crystal  space group  case  method  remark  result  measured
Mn4Ni3CuAs4  P-43m  -  r²SCAN  -  density 6.96 g cm⁻³; atomization energy per atom 3.88 eV per atom; DOS at the Fermi level 0.20 per eV per atom  -
YInW2N6  P31m  -  r²SCAN  the magnetic order is undecided  largest local moment 0.49 Bohr magnetons; μ_0M_s 0.03 T; absolute DOS spin polarization at EF 11 %; min(E_non-FM) − EFM -2 meV per magnetic atom  -
MgFeAs  P4/nmm  no spin  r²SCAN  -  density 5.69 g cm⁻³; atomization energy per atom 3.26 eV per atom; DOS at the Fermi level 0.822 per eV per atom  -
LiMn2Pd3  I41/amd  -  r²SCAN  -  largest local moment 4.16 Bohr magnetons; μ_0M_s 0.00 T; absolute DOS spin polarization at EF 0.00 %; min(E_non-FM) − EFM -104 meV per magnetic atom  -
BaSrHf2N4  P4mm  -  r²SCAN  -  net magnetization 0.0 μ_B/atom  -
ZrB8  P-3m1  -  r²SCAN  -  net magnetization 0.0 μ_B/atom  -
Ga2TeF4  C2/c  -  r2SCAN+rVV10  -  density 4.98 g cm⁻³; energy above the convex hull of competing phases 64 meV/atom; atomization energy per atom 4.00 eV per atom  -
NdInVN3  Cmcm  -  r²SCAN  -  ΔEf -0.7 eV per atom  -
HfO(NO3)2  P2_1/m  non-spin-polarized  r2SCAN+rVV10  -  ΔEf -1.3 eV per atom  -
Ag5PO4  P2  -  r2SCAN+rVV10  -  ΔEf -1.0 eV per atom  -
ScNi4P2(130) surface  Cmmm  non-spin-polarized  r²SCAN  -  γ_surf 1.5 J/m^2  -
Mn3Se2S  Cmcm  -  r2SCAN+rVV10  -  density 5.29 g cm⁻³; energy above the convex hull of competing phases 7 meV/atom; atomization energy per atom 4.13 eV per atom  -
CaFe8In4V2O24  C2  -  r2SCAN+U  -  modulus of elasticity in shear 41 GPa; Young modulus 109 GPa  -
anatase HfO2  I4_1/amd  non-spin-polarized  r²SCAN  -  cell volume per atom 14 Å3/atom  HfO2 (P21/c): volume = 11.53 Å³/atom (diffraction)
HfAsSe  Immm  -  r2SCAN+D4  -  density 9.20 g cm⁻³; energy above the convex hull of competing phases -1 meV/atom; DOS at the Fermi level 0.13 per eV per atom  -
ScIr6Sn  Fm-3m  -  r²SCAN  -  ΔEf -0.3 eV per atom  -
AuCrGeTe5  Pm  -  r2SCAN+rVV10  -  cell volume per atom 28 Å3/atom  -
Co8GeS8  Fm-3m  double counting: fixed, bands: r2scan, kelvin: 600  r2SCAN+DMFT at 600 K with a fixed double counting, paramagnetic  -  energy gap from paramagnetic DMFT 0.0 eV; m*/m_band (DMFT) 1.43; Sommerfeld coefficient γ per formula unit from DMFT 43.0 mJ/(mol K²); largest long-lived local moment of the paramagnet along a single axis from dynamical mean-field theory 0.22 Bohr magnetons; maximum DMFT instantaneous local moment √⟨m_z²⟩ 1.46 Bohr magnetons  -
K2Fe2TiO6  C2221  -  r²SCAN  -  cell volume per atom 18 Å3/atom  -
Ti2MoTe4  P21/m  -  r²SCAN  the magnetic order is undecided  largest local moment 1.32 Bohr magnetons; μ_0M_s 0.00 T; absolute DOS spin polarization at EF 0.00 %; min(E_non-FM) − EFM -14.2 meV per magnetic atom  -
YCrO4  I41/amd  -  r²SCAN  -  cell volume per atom 13 Å3/atom  volume = 13.17 Å³/atom (diffraction)
Ca3RuInP4  Pmn2_1  -  r²SCAN  -  theoretical electronic band gap 0.0 eV  -
Cu3AsO4  I-42m  -  HSE06, on r2SCAN's cells  -  HSE06 bandgap pressure coefficient dE_g/dP -1.7 meV per GPa; dE_g/d(ln V) (HSE06) 0.20 eV  -
FeSe2  P-3m1  -  r2SCAN+rVV10  -  largest local moment 2.68 Bohr magnetons; μ_0M_s 0.00 T; absolute DOS spin polarization at EF 0.00 %; min(E_non-FM) − EFM -16 meV per magnetic atom  -